BGa2InPSb3 [Cm], +1% biaxial strain parallel to (010)
functional: CAM-B3LYP
strain energy per atom: 2.589 meV atom⁻¹
mean in-plane normal stress in the tension-positive convention: 1.659 GPa

Al3N4Sc [Pm]
functional: r2SCAN
smallest first-neighbour distance of nitrogen: 1.845 angstrom
longest N bond length in the first coordination shell: 2.145 angstrom

Cu3NiTi4 [P4mm]
functional: SevenNet-0 (machine-learned potential)
lowest q = 0 optical phonon frequency ν_opt (minus sign if imaginary): -30.04 cm⁻¹

HgMgS2 [R-3m], P = 2 GPa
functional: PBEsol
lowest q = 0 optical phonon frequency ν_opt (minus sign if imaginary): 79.22 cm⁻¹

FeNiRh [I4mm]
functional: SevenNet-l3i5 (machine-learned potential)
remark: doubtful: it relaxed to a cell whose proportions differ from the given one's by over 8%
B_0: 300 GPa

F2K [R-3m]
functional: r2SCAN
static dielectric constant κ: 7

beta-Ga2Se3 [Cc], -0.8% biaxial strain parallel to (001)
functional: r2SCAN
lowest q = 0 optical phonon frequency ν_opt (minus sign if imaginary): 55.71 cm⁻¹
ε_∞ (isotropic average): 7.039
direction-averaged n(0): 2.653
measured: unstrained Ga2Se3 (F-43m): refractive index = 2.7 (Wemple-DiDomenico fit to the index from reflectance below the gap); unstrained Ga2Se3 (phase not stated): electronic permittivity = 8.9

SnTe4Ti [I-4]
functional: LMBJ
conduction-band effective mass: 0.57 m_0

InLiNbRh [F-43m]
functional: HSE12s
calculated band gap E_g: 1.1 eV

α-cristobalite O2Si [P4_12_12]
functional: r2SCAN
VRH shear modulus G: 42.21 GPa
Hill-averaged Young's modulus: 63.80 GPa
single-crystal elastic constant C11: 56.26 GPa
single-crystal elastic constant C12: 5.46 GPa
single-crystal elastic constant C13: -9.30 GPa
single-crystal elastic constant C33: 45.71 GPa
measured: shear modulus = 39.1 GPa (Hill average of Brillouin-scattering elastic constants), Young's modulus = 65.17 GPa (α-cristobalite, 298 K, isotropic aggregate average from single-crystal elastic constants), C11 = 59.4 GPa (single crystal, Brillouin scattering), C12 = 3.8 GPa (single crystal, Brillouin scattering), C13 = -4.4 GPa (Brillouin scattering), C33 = 42.4 GPa (Brillouin scattering)

Mg2O5Zn3 [I-4m2], P = 3 GPa
functional: r2SCAN
calculated smallest direct gap: 1.945 eV
measured: Zn0.6Mg0.4O (alloy, wurtzite, P63mc): optical gap = 4.35 eV (film, 298 K, approximate, excitonic absorption edge, barrier layers, optical transmittance)

As2CdPb2 [R-3m], cell parameters taken from CdSn2As2
functional: r2SCAN+rVV10
lowest q = 0 optical phonon frequency ν_opt (minus sign if imaginary): 58.74 cm⁻¹

Al2As2In3P3 [Imm2], -2% biaxial strain parallel to (001)
functional: HSE06
unit-cell parameter a: 4.016 angstrom
cell parameter along the b axis: 4.026 angstrom
cell length c: 29.69 angstrom
density ρ: 4.436 g/cc
mean distance to the closest neighbouring atom: 2.475 angstrom
smallest first-neighbour distance of phosphorus: 2.391 angstrom

MgCdSnSeS2 [Cm]
functional: HSE06
cell volume per atom: 22 A^3/atom

CsCu2VS4 [Ama2]
functional: optB88-vdW
hole effective mass (harmonic mean over directions): 1.592 m_0

YVO4 [I41/amd], -4.5% biaxial strain in the (001) plane, other dimensions held
functional: r2SCAN
static dielectric constant κ: 10
measured: unstrained YVO4 (I41/amd): static permittivity = 9.9 (polycrystal, microwave dielectric measurement)

AgGaSrZn2 [Imm2], cell parameters taken from SrMgZn2Ga
functional: PBEsol
DOS within ~0.2 eV of E_F: 0.529 states/eV per atom
direction-averaged ω_p: 6.023 eV
direction-averaged resistivity scaling figure of merit (ρ_0λ): 10.69 10⁻¹⁶ Ω m²

Mn2O6Pb [P-31m]
functional: r2SCAN
remark: not the ground state
cell volume per atom: 11 A^3/atom

rock-salt NZr, +3% biaxial strain parallel to (111)
functional: r2SCAN
unit-cell parameter a: 4.642 angstrom
density ρ: 7.001 g/cc
mean distance to the closest neighbouring atom: 2.321 angstrom
smallest first-neighbour distance of nitrogen: 2.321 angstrom
longest N bond length in the first coordination shell: 2.321 angstrom
strain along the (111) plane normal: -2.442 %
measured: unstrained NZr (cubic, Fm-3m): density = 7.09 g/cm³ (298 K); unstrained NZr (fcc, Fm-3m): a = 4.577 Å

Hf2N2NbV [Pm]
functional: r2SCAN
mean Nb-site bond distance (CN = 3): 2.182 angstrom

Cu3Nb [I4/mmm]
functional: LDA
cell volume per atom: 13 A^3/atom

Y3AsTe2 [P-3m1], +1.5% biaxial strain in the (0001) plane, other dimensions held
functional: PBEsol
DOS within ~0.2 eV of E_F: 0.465 states/eV per atom
strain energy per atom: 5.818 meV atom⁻¹
mean in-plane normal stress in the tension-positive convention: 2.225 GPa

Ca2O4Si [P2_1/m]
functional: PBEsol
heat of formation: -3.1 eV per atom
measured: Ca2O4Si (β, P21/c): formation enthalpy = -538 kcal/mol (single crystal, 298 K)

Ag2MgSe4Sn [I-42m], -0.5% biaxial strain parallel to (100)
functional: r2SCAN
cell volume per atom: 27 A^3/atom

Ta10PdPt [C2/m]
functional: PET-OMAD-S (machine-learned potential)
remark: doubtful: the cell and its end members may not have kept one structure
mixing energy relative to Ta5Pd and Ta5Pt in the Cmmm structure: -2.569 meV atom⁻¹

Ga3InN4 [R3m], under +1.5% shear between [1-100] and [11-20]
functional: HSE06
lowest q = 0 optical phonon frequency ν_opt (minus sign if imaginary): 78.68 cm⁻¹

Ga2SeSi [I-42d], -1% biaxial strain parallel to (100)
functional: r2SCAN+D3(BJ)
calculated smallest direct gap: 1.522 eV

Mo8NbTaW2 [P-1], +1.2% biaxial strain parallel to (100)
functional: MACE-MPA-0 (machine-learned potential)
lowest q = 0 optical phonon frequency ν_opt (minus sign if imaginary): 114.6 cm⁻¹

Al4AsSb3 [I-42m]
functional: PBEsol
B_0: 58 GPa

Ag2BaCl8 [I422]
functional: PBEsol
lowest q = 0 optical phonon frequency ν_opt (minus sign if imaginary): 31.56 cm⁻¹

In3Al2P4Sb [Imm2], +0.8% uniaxial strain along [100]
functional: r2SCAN
remark: without LO-TO splitting
highest Γ-point phonon frequency: 407 cm⁻¹

GaNiY [P-6m2]
functional: PBEsol
heat of formation: -0.6 eV per atom